According to LAK, La<sub>2</sub>NiZnS<sub>6</sub> (space group R-3, No. 148) ((0001) in-plane biaxial strain of +3%) has a density of states at the Fermi level of 0.330 states/eV per atom.
Measurements on CrN (Fm-3m) find an ordered moment of 2.4 μB (for Cr, in the orthorhombic phase below the Néel point, by neutron diffraction). According to PW91+SOC, rocksalt CrN (remark: not the ground state) has a density of states at the Fermi level of 1.541 states/eV per atom, a mean Fermi velocity of 1.870 10⁵ m/s and a largest spin moment on one atom of 2.233 μB.
According to rev-vdW-DF2, TiMoTe4 (space group P-6m2) (at 6 GPa) has a density of states at the Fermi level of 0.359 states/eV per atom.
According to r2SCAN, ordered Zr<sub>0.5</sub>Hf<sub>0.5</sub>C (space group P4/mmm, No. 123) has a density of states at the Fermi level of 0.118 states/eV per atom, a shear modulus (Hill average) of 182.3 GPa, a Young's modulus (Hill average) of 435.6 GPa, an elastic constant C11 of 477.7 GPa, an elastic constant C12 of 127.0 GPa and an elastic constant C13 of 109.3 GPa.
According to PBE, Sr2HfNbO6 (space group P4/mmm) (on the lattice of Ba2HfNbO6) has a density of states at the Fermi level of 0.256 states/eV per atom.
At the PBEsol level, ZrTaNbVC<sub>4</sub> (space group R3m, No. 160) ((0001) in-plane biaxial strain of +3%, no out-of-plane cell relaxation) shows a density of states at the Fermi level of 0.478 states/eV per atom, an energy relative to the unstrained cell of 40.67 meV/atom and a mean in-plane stress, positive in tension of 18.70 GPa.
At the rVV10 level, TiReTe<sub>4</sub> (space group P-6m2, No. 187) (under 3 GPa pressure) (remark: doubtful) shows a density of states at the Fermi level of 0.769 states/eV per atom.
At the PBE level, TaIrAl2 (space group I-4m2) (+1.2% uniaxial strain along [110]) shows a density of states at the Fermi level of 0.562 states/eV per atom and a mean Fermi velocity of 3.407 10⁵ m/s.